Simulation summary

- SnZnS2 (P3m1): HSE calculated lowest direct bandgap 1.748 eV
- WReS4 (P-6m2): HSE06+D3(BJ) ΔHf -0.70 eV per atom
- K2AuCoO4 (Pm): GGA-PBEsol calculated density 4.494 g/cm^3, average nearest-neighbor distance 2.050 angstrom, unit-cell parameter a 4.422 angstrom, b-axis length 5.732 angstrom, lattice parameter c 6.210 angstrom, lattice parameter β (conventional cell) 110.8 °
- Nb5Ru (P4/mmm): r²SCAN ρph(300 K) in the ab plane 11.07 uOhm cm, ρph(300 K) along c 21.99 uOhm cm, λe-ph 0.506, electron mean free path (EMFP) at 300 K 6.795 nm
- CsVS2 (C2/c), ε_[010] = -1%, uniaxial: SevenNet-l3i5 (machine-learned potential) (remark: without LO-TO splitting) highest phonon wavenumber at q = 0 (without LO–TO splitting) 452 1/cm
- KAsF6 (R-3), ε_[0001] = +1.5%, uniaxial: GGA-PBEsol calculated band gap Eg 5.28 eV
- Ti2Mo2C3 (C2/m), +2.25% equibiaxial strain in (001), other strain components zero: PET-OMat-S (machine-learned potential) lowest zone-center optical phonon frequency (negative if imaginary) 181.8 1/cm
- RbBr2 (C2/m): GGA-PBEsol highest phonon frequency at q = 0 for the cell used in the calculation 212.9 1/cm
- chalcopyrite AgGaS2 (I-42d): GGA-PBEsol ΔHf -0.52 eV per atom [measured: formation enthalpy = -302.8 kJ/mol (298 K, EMF)]
- CrAu4 (I4/m): GGA-PBEsol (remark: not the ground state) N(E) within ~0.2 eV of EF 0.536 states/eV per atom, spin polarization near the Fermi level 37.08 %, largest local magnetic moment (spin contribution) 3.490 μ_B [measured: ordered moment = 3.2 μB (Au4X structure, for Cr, literature magnetic measurement)]
- ZnIn2Se4 (R3m): r2SCAN+D4 ΔHf -0.68 eV per atom
- Mg4HfGe3O12 (P-1): MACE-MPA-0 (machine-learned potential) (remark: without LO-TO splitting) highest phonon wavenumber at q = 0 (without LO–TO splitting) 765 1/cm
- HfZrV2Ge2 (I4mm), in the HfZrNb2Ge2 lattice: GGA-PBEsol lowest zone-center optical phonon frequency (negative if imaginary) 100.5 1/cm
- B33 NiTi (Cmcm), -1% biaxial strain in the (001) plane: MACE-MPA-0 (machine-learned potential) strain energy 1.379 meV/atom, direction-averaged in-plane stress σip (positive for tension) -1.616 GPa
- HfWC (P31m): GGA-PBEsol V/N 13.7 A^3/atom
- CuO (P4_2/mmc), +2.4% uniaxial deformation along [001], cell otherwise fixed: r²SCAN N(E) within ~0.2 eV of EF 0.555 states/eV per atom, mean magnitude of the group velocity on the Fermi surface 2.985 10⁵ m/s, unscreened plasma energy averaged over polarisation directions 3.609 eV, ħω_p,ab 2.985 eV, c-axis Drude plasma frequency 4.610 eV, directionally averaged resistivity–mean free path product 12.28 10⁻¹⁶ Ω m²
- HfZrS2Se2 (Cm), ε_[010] = +1%, uniaxial: rVV10 calculated lowest direct bandgap 0.654 eV
- PdNiIn2 (Fm-3m): PBEsol+DMFT highest long-lived on-site d-electron moment in the paramagnetic (PM) phase 0.056 μ_B, maximum equal-time d-shell moment 0.931 μ_B, m*/m_band 1.180
- Sc2NbVO7 (Cm): HLE17 largest local magnetic moment (spin contribution) 1.847 μ_B
- rocksaline MgMoN2, (0001)-plane biaxial strain: +1%: HSE12 calculated band gap Eg 1.20 eV
- Zr4Si2CN (P-3m1), (0001)-plane biaxial strain: -2.25%: MS0 N(E) within ~0.2 eV of EF 0.323 states/eV per atom, strain energy 14.17 meV/atom, direction-averaged in-plane stress σip (positive for tension) -6.429 GPa
- TiMo7 (P4/mmm), (001)-plane biaxial strain: -1%: r²SCAN V/N 15.4 A^3/atom
- Cd4SnSe5 (Imm2): GGA-PBEsol V/N 29.7 A^3/atom
- BaPdZnGa (Cm): optPBE-vdW V/N 25.3 A^3/atom